Simulation summary

MnSi (space group Pnma, no. 62) by r2SCAN meta-GGA => magnetic moment 0.00 μB per atom [expt.: MnSi (phase not stated): saturation moment per atom = 0.2 μB (spontaneous moment)]
RaGe2O5 (space group Cmce, no. 64) by HSE06 hybrid DFT => magnetic moment 0.00 μB per atom
RuBaGeO (space group P4/nmm, no. 129) by r2SCAN+rVV10 => magnetic moment 0.00 μB per atom
Cs18O5Te3 (space group P21/m, no. 11) by r2SCAN meta-GGA => magnetic moment 0.00 μB per atom
Sc2GeSe (space group P63/mmc, no. 194) by r2SCAN meta-GGA => magnetic moment 0.00 μB per atom
AlOsTaGe (space group P4/nmm, no. 129) by r2SCAN meta-GGA => magnetic moment 0.00 μB per atom
Mn2Si (space group Cmcm, no. 63) by r2SCAN meta-GGA => magnetic moment 1.61 μB per atom
spinel Cr2CoO4 (space group Fd-3m, no. 227) by r2SCAN+U => magnetic moment 0.43 μB per atom [expt.: net moment = 0.0114 μB/atom (the net moment of a conical spiral, on a single crystal)]